alpha-K2Hg3Sn2S8
functional: HSE06, corrected for spin-orbit coupling
calculated band gap: 2.4 eV
lab value: optical gap = 2.4 eV (at an unstated temperature)

cesium lutetium selenide (CsLu7Se11) (Cmce)
functional: vdW-DF2
unit-cell edge length a: 16.369 Å
b lattice parameter: 14.298 Å
c-axis lattice parameter: 20.092 Å
lab value: a = 15.849, b = 13.858, c = 19.509 Å (293 K, diffraction, on the paper's own axes)

L21 Ni2TiGa
functional: r²SCANh
unit-cell edge length a: 5.818 Å
lab value: a = 5.88 Å (diffraction)

monoclinic ZnAs2
functional: BLYP
E_form: -0.2 eV per atom
lab value: formation enthalpy = -10 kcal/mol, or -0.145 eV/atom (298 K)

Cs2CO3 (P2_1/c)
functional: DFT-PBE
calculated band gap: 3.1 eV

α-GeSe (Pnma), on the r2SCAN+rVV10 structure
functional: B3LYP
remark: it relaxed far from the starting structure
calculated band gap: 1.9 eV
lab value: band gap = 1.1 eV (orthorhombic, indirect)

Heusler Cu2MnIn
functional: DFT-PBEsol
magnetic moment per atom: 0.9 Bohr magnetons per atom
lab value: saturation moment per atom = 1 μB (moment per Mn)

FeB-type YNi (Pnma)
functional: r²SCAN+rVV10
E_form: -0.4 eV per atom

iridium selenide (IrSe2) (Pnma)
functional: B3LYP
calculated band gap: 1.0 eV
lab value: optical gap = 1.0 eV (orthorhombic, polycrystal, p-type, approximate value)

YAP (YAlO3)
functional: r²SCANh
calculated band gap: 7.2 eV

orthorhombic SrPbO3 (Pnma)
functional: hybrid DFT (HSE06)
unit-cell edge length a: 5.967 Å
b lattice parameter: 8.319 Å
c-axis lattice parameter: 5.845 Å
lab value: a = 5.964, b = 8.32, c = 5.86 Å (diffraction, on the paper's own axes)

barium manganese oxide (BaMnO3) (P6_3mc)
functional: DFT-PBE
unit-cell edge length a: 5.753 Å
c-axis lattice parameter: 4.825 Å
lab value: a = 5.7, c = 4.816 Å (powder X-ray diffraction)

Ba2B6O9(OH)4 (P21)
functional: PBE0
volume: 10 Å3/atom
lab value: volume = 9.86 Å³/atom (296 K, diffraction)

3C-SiC
functional: vdW-DF3-opt2
unit-cell edge length a: 4.369 Å
lab value: a = 4.35 Å (β, cubic)

trigonal Li2ZrF6
functional: HSEsol
remark: without LO-TO splitting
ω_max(Γ): 591 cm^-1

orthorhombic GeS2 (Fdd2)
functional: OFR2
E_form: -0.4 eV per atom
lab value: GeS2 (P21/c): formation enthalpy = -0.431 eV per atom (at 298 K, by fluorine bomb calorimetry)